First-principles data

Cs3NiO2(SeO3) [P-1], transition: Curie by r2SCAN+U fit to orders, mean field -> mean-field Curie temperature by the fit to orders 19 K
Ca2AuSb [Fm-3m], no spin by r2SCAN+rVV10 -> formation energy -1.01 eV/atom
ThFe2Ni3 [P6/mmm], double counting: fixed, kelvin: 600 by PBEsol+DMFT at 600 K with a fixed double counting -> magnetic ions' share of the states at the poorer edge of the gap by DMFT, taken as 0 if there is no gap or a wide band sets it 0.0 %
PaOF3 [P4122] by r²SCAN -> calculated band gap 3.76 eV
Ba2Ag(PO4)2 [C2/m] by r²SCAN -> largest atomic moment 0.44 μB, magnetisation 0.00 T, lead of parallel spins over the best other order -41 meV per magnetic atom
SnMoN2S [P3m1] by r²SCAN -> magnetic moment 0.00 μB/atom
LaHfSbO6 [P312] by HSE -> calculated least direct gap 5.30 eV, density 6.86 g/cm³, energy above competing phases 31 meV/atom
PtNbSe2 [P63/mmc] by r²SCAN -> formation energy -0.54 eV/atom
BaFe2O4 [P6322] by r²SCAN -> calculated band gap 2.81 eV
Rb4CrAsP2 [I4/m] by a learned potential, which relaxed it where DFT didn't -> volume, as a learned potential alone relaxes it 29.44 Å³ per atom, formation energy, as a learned potential alone relaxes it -0.349 eV per atom, energy above rivals, as a learned potential alone relaxes it 77 meV per atom
Mo2CrB2 [P4/mbm] by GGA-PBEsol -> density 8.52 g/cm³, states at Fermi level 0.62 per eV per atom
NaLuTe2 [R-3m] by r2SCAN+rVV10 -> density 6.27 g/cm³, energy above competing phases -108 meV/atom, cohesive energy 4.17 eV/atom
MnTcBr6 [R3] by r²SCAN -> density 4.37 g/cm³, energy above competing phases -25 meV/atom, cohesive energy 3.04 eV/atom
Li2Ba [P63/mmc] by r²SCAN -> volume 35.5 Å³/atom
alpha-Cu3V2O8 by r²SCAN -> volume 11.9 Å³/atom [measured: volume = 11.98 Å³/atom (diffraction)]
CuZn(OH)4 [P1] by r2SCAN+rVV10 -> formation energy -1.09 eV/atom
Ca2OCl2 [P-3m1] by r2SCAN+rVV10 -> formation energy -2.85 eV/atom
La5Ge3 [C2/m], nonmagnetic calculation by r2SCAN+rVV10 -> density 6.35 g/cm³, cohesive energy 4.99 eV/atom, states at Fermi level 1.071 per eV per atom
EuAl2Te4 [I422] by r²SCAN -> formation energy -0.97 eV/atom
Na2IrTeO6 [R3] by r²SCAN -> volume 12.7 Å³/atom
CsAuCl4 [C2/c] by HSE -> calculated least direct gap 3.08 eV
fluorite-type TiH2 by r²SCAN -> formation energy -0.54 eV/atom [measured: formation enthalpy = -144 kJ/mol, or -0.497 eV/atom (cubic, 298 K)]
K4CuF6 [P-1] by r²SCAN -> formation energy -2.64 eV/atom
Li2CuF4 [P2/c] by r²SCAN -> largest atomic moment 0.78 μB, magnetisation 0.00 T, lead of parallel spins over the best other order -2 meV per magnetic atom
Sr6Ni2Sn [Immm] by r²SCAN -> formation energy -0.16 eV/atom
Ta5PtB4 [Pmmn] by GGA-PBE -> density 15.19 g/cm³, energy above competing phases 26 meV/atom, cohesive energy 7.88 eV/atom, states at Fermi level 0.27 per eV per atom
fluorite-type DyH2 by GGA-PBE -> density 7.76 g/cm³, energy above competing phases -24 meV/atom, states at Fermi level 0.23 per eV per atom [measured: density = 7.76 g/cm³ (fluorite)]
Y2CoAg [Fm-3m] by GGA-PBE -> magnetic moment 0.08 μB/atom
Rb2MnCl6 [Fm-3m] by r2SCAN+U -> largest atomic moment 3.18 μB, magnetisation 0.00 T, lead of parallel spins over the best other order -3 meV per magnetic atom
LiMo4O8 [P2] by r2SCAN+U -> magnetic moment 0.08 μB/atom
CaBiO2Br [P21/m] by r²SCAN -> density 5.69 g/cm³, energy above competing phases -84 meV/atom, cohesive energy 4.40 eV/atom
AsS3 [C2] by r2SCAN+rVV10 -> volume 26.1 Å³/atom